| Formula | Space group | Theory | Remark | Theoretical band gap [eV] | observed |
|---|---|---|---|---|---|
| nitrogen dioxide | #160 | DD-RSH-CAM | - | 4.49 | - |
| cubic antiperovskite Na3OCl | - | DFT-r2SCAN | - | 2.74 | - |
| ilmenite-type magnesium metastannate | #148 | vdW-DF-cx | - | 2.77 | MgSnO3 (phase not stated): optical gap = 3.38 eV (film, direct allowed, spray-deposited from 1:1 Mg:Sn solution, annealed at 500 C, Tauc plot) |
| LiHfPtTl | #216 | DFT-HSE06 | - | 1.28 | - |
| NaCl-type thallium bromide | - | DFT-HSE06 | - | 2.69 | TlBr (Pm-3m): band gap = 2.8 eV |
| LiMnNiSi | #216 | DFT-r2SCAN | - | 0.00 | - |
| Ba2LaBiO6 | #225 | DFT-HSE06 | - | 3.98 | Ba2LaBiO6 (C2/m): band gap = 1.6 eV (optical absorption) |
| Ca3Mg5Si4 | Pm | DFT-HSE06 | - | 0.00 | - |
| Cs3BaBr5 | #15 | DFT-HSE06 | - | 5.45 | - |
| K3AcO3 | Pm-3m | DFT-HSE06 | - | 2.47 | - |
| Rb2NdScSe4 | R3m | DFT-HSE06 | 4f levels left out | 2.44 | - |
| MgBe4CdAs4 | R-3m | DFT-HSE06 | - | 0.18 | - |